rhombohedral CdZn₃SeTe₃ (space group #160), at 2 GPa / r²SCAN (remark: without LO-TO splitting) / highest-frequency Γ mode without LO–TO splitting 228 cm-1
SrHfO3 (space group R-3c) / HLE16 / calculated energy gap 4.37 eV; vs measured: SrHfO3 (cubic perovskite, Pm-3m): band gap = 6.1 eV
rhombohedral MgHg₂ZnS₄ (space group #160) / PET-OMAD-S (machine-learned potential) / elastic modulus C44 15.92 GPa / νH 0.364 / polycrystalline longitudinal elastic wave velocity vl 3.897 km s⁻¹ / aggregate shear-wave velocity VS 1.802 km s⁻¹ / θD from elastic constants 212.6 K
monoclinic Nb₅Ge (space group #10) / GGA-PBEsol / calculated energy gap 0.00 eV
cubic Cd₄Te₃Se (space group #215) / HSE / calculated energy gap 1.42 eV
monoclinic hafnium trisulphide (HfS₃) (space group #11), +3% strain along [100], no Poisson relaxation / r2SCAN+D3(BJ) / calculated minimum direct band gap 1.501 eV; vs measured: HfS3 (monoclinic ZrSe3-type, P21/m): smallest direct gap = 2.3 eV (nanostructure, UV-vis-NIR absorption)
trigonal KIrS₂ (space group #164) / TASK / direction-averaged hole mass mh (harmonic mean) 0.981 m0
monoclinic CsZnSbBr₄Cl₂ (space group #5) / GGA-PBEsol / mean high-frequency relative permittivity 3.588 / directionally averaged long-wavelength refractive index 1.894